Calculated properties

vdW-DF-C09 gives SnHgS₂ in P4/mmm, tetragonal (remark: without LO-TO splitting) a highest Γ-point phonon frequency of 211 1/cm.
LDA gives a sheet of BiSbSe3 (+1.2% biaxial strain in its plane) (remark: doubtful) a CBM depth below vacuum of 5.41 eV.
MS2 gives AuGa2 in Fm-3m a volume per atom of 18.7 Å³ per atom. Experiment gives AuGa2 (Fm-3m) a volume of 18.57 Å³/atom (diffraction).
TASK predicts that alpha-HFeO₂ (+3% biaxial strain in the (010) plane) has a magnetization M of 0.00 μ_B/atom.
LDA predicts that hcp palladium has a density of states N(E) averaged over approximately EF ± 0.2 eV of 2.296 states/eV per atom and a Fermi velocity averaged over the Fermi surface of 2.568 10⁵ m/s.
GW (G₀W₀@PBE) predicts that SnGeSi₂O₈ in Pm, monoclinic (at 2.5 GPa) has a calculated lowest direct bandgap of 4.208 eV.
PBE predicts that CoAuSe₄ in P2₁/c, monoclinic (+2% biaxial strain in the (001) plane, other dimensions held) has a density of states N(E) averaged over approximately EF ± 0.4 eV of 0.557 states/eV per atom, an E_strain of 7.998 meV per atom and an average in-plane stress (tensile positive) of 3.128 GPa.
PBE gives β-quartz germanium(IV) oxide a formation energy of -1.43 eV per atom. Experiment gives GeO2 (phase not stated) a formation enthalpy of -128.6 kcal/mol (298 K).
PBE gives CaTi₂SnO₆ in Fm3̄m, cubic a calculated lowest direct bandgap of 1.537 eV.
PBEsol gives zinc germanium dinitride (ZnGeN₂) in R3m, rhombohedral (at 3 GPa) a volume per atom of 11.4 Å³ per atom. As measured, ZnGeN2 (Pna21) at ambient pressure has a volume of 11.40 Å³/atom (diffraction).
LDA gives SiAs₂CSe₅ in P3m1, trigonal (remark: doubtful: it includes the strain energy of another functional's geometry) a formation energy of 0.42 eV per atom.
PBE gives ω-zirconium a min. optical phonon freq. at Γ (imag. as negative) of 71.11 1/cm.